Computed values

HISS run on MgCu2SiSe4 (space group I-42m, #121) finished: theoretical minimum vertical band gap = 2.617 eV, hole effective mass mh* harmonically averaged over directions = 0.460 mₑ
PBEsol run on CdPb4S5 (space group Immm), on the lattice of MgPb4S5 finished: theoretical minimum vertical band gap = 0.642 eV
HSE06 run on KTl2AlF6 (space group Fm-3m, #225) finished: theoretical minimum vertical band gap = 5.891 eV
GW (G₀W₀@r2SCAN) run on Rb2RuO2Cl4 (space group I4/mmm) finished: theoretical minimum vertical band gap = 4.268 eV
r2SCAN run on ZnReO3 (space group R-3, #148) finished: theoretical minimum vertical band gap = 0.846 eV
rev-vdW-DF2 run on Rb2Na2MgZn3As4 (space group Fmm2, #42), at 1.5 GPa finished: theoretical minimum vertical band gap = 0.284 eV
HSE06 run on MgGeN2 (space group R3m, #160) finished: theoretical minimum vertical band gap = 1.472 eV; vs experimental value: MgGeN2 (Pna21): band gap 4.28 eV (film, optical transmittance)
PBEsol+SOC run on In2GaAlP4 (space group P3m1) finished: theoretical minimum vertical band gap = 0.673 eV